First-principles data

monoclinic Sc2InGaO6 (space group Cm)
functional: PBEsol
ΔEf: -2.65 eV/atom

orthorhombic ordered AlTe0.5S0.5 (space group Fmmm)
functional: r2SCAN
ΔEf: -0.38 eV/atom

trigonal BaSc2Si2O8 (space group P-3)
functional: SevenNet-l3i5 (machine-learned potential)
ΔEf: -3.12 eV/atom

wurtzite carborundum
functional: WC
ΔEf: -0.26 eV/atom
experimental value: SiC (cubic, beta, F-43m): formation enthalpy = -65.3 kJ/mol (298.15 K)

hexagonal CaHCl (calcium hydride chloride) (space group P63/mmc)
functional: PBE
ΔEf: -1.45 eV/atom
experimental value: CaHCl (P4/nmm): formation enthalpy = -504.2 kJ/mol (at 298 K)

orthorhombic MgSnO2I2 (space group Pmm2)
functional: PBE+D3(BJ)
ΔEf: -1.52 eV/atom

orthorhombic GeMoO5 (space group Pmn21)
functional: PBEsol
ΔEf: -1.69 eV/atom

orthorhombic InGaZnO4 (indium gallium zinc oxide) (space group Imma), initial structure: Imma, form 1
functional: MACE-MPA-0 (machine-learned potential)
ΔEf: -1.77 eV/atom

orthorhombic CaZrGe2Si2 (space group Imm2)
functional: PBE
ΔEf: -0.28 eV/atom

TiZrN2 (space group P-6m2)
functional: MACE-MPA-0 (machine-learned potential)
ΔEf: -1.65 eV/atom

tetragonal SrCoTeO2 (space group P4/mmm)
functional: PBEsol
remark: doubtful: it includes the strain energy of another functional's geometry
ΔEf: -0.67 eV/atom

tetragonal WGeSi (space group I4mm)
functional: vdW-DF-cx
remark: doubtful: it includes the strain energy of another functional's geometry
ΔEf: -0.12 eV/atom